hexagonal BaTiO3 (P63/mmc, no. 194), under uniaxial strain of -2% in the [1-100] direction by PET-MAD-S 1.6 (machine-learned potential) → lowest optical phonon at the zone centre (negative if imaginary) -121.5 cm⁻¹
rhombohedral KNbO3 (R3m), started as Cc by DFT-PBE → calculated band gap 2.46 eV
Fe3Si (Fm-3m), at 20 GPa by DFT-PBEsol → calculated band gap 0.00 eV; vs observed: Fe3Si (Fm-3m) at ambient pressure: band gap 0 eV (metallic, no gap)
VHI (P63/mmc, no. 194) by DFT-PBEsol → volume 22.6 Å³ per atom
Ag2LiScI6 (Fm-3m), at 6 GPa by DFT-PBE → lattice constant a 10.67 Å, density 5.622 g/cm³, mean distance to the nearest neighbour 2.856 Å, mean distance from the I site to its 2 nearest neighbours 2.668 Å
Janus SnSSe by RPBE → calculated smallest direct gap 1.372 eV
TiNbC2 (P4/mmm, no. 123) by DFT-PBE → lattice constant a 3.128 Å, lattice constant c 4.398 Å, density 6.359 g/cm³, mean distance to the nearest neighbour 2.199 Å
YCo4Al8 (I4/mmm) by RPBE (remark: doubtful: it includes the strain energy of another functional's geometry) → formation energy -0.49 eV per atom
GeSi2O6 (C222, no. 21), (001) in-plane biaxial strain of +2.4% by HSE06@PBE → calculated band gap 6.44 eV
Cd6Sn2Se7Te (Pm, no. 6) by DFT (LDA) → volume 23.3 Å³ per atom
Cu3Sn (P63/mmc, no. 194) by DFT-r2SCAN → volume 14.1 Å³ per atom; vs observed: Cu3Sn (Cmcm): volume 14.27 Å³/atom (293 K, diffraction)
Pd6GeSi2 (P-6, no. 174), under uniaxial strain of +1% in the [0001] direction by DFT-PBE → volume 14.8 Å³ per atom
double perovskite Ba2YTaO6 (Fm-3m, no. 225), under uniaxial strain of +1% in the [110] direction by PET-OMat-S (machine-learned potential) → energy relative to the unstrained cell 0.906 meV/atom, uniaxial stress, positive in tension 1.873 GPa
NiPt (Pm-3m) by DFT-PBE → formation energy -0.01 eV per atom; vs observed: NiPt (P4/mmm): formation enthalpy -19 kJ/mol (298 K, calorimetry)
zinc-blende CdS (F-43m) by HSE06@PBE → calculated smallest direct gap 2.018 eV; vs observed: band gap 2.4 eV (zincblende, 300 K, direct)
TiCr2Ge6 (C222), -4.5% biaxial strain in the (001) plane by DFT-PBE → largest spin moment on one atom 0.952 μB, energy relative to the unstrained cell 59.85 meV/atom, mean in-plane stress, positive in tension -15.63 GPa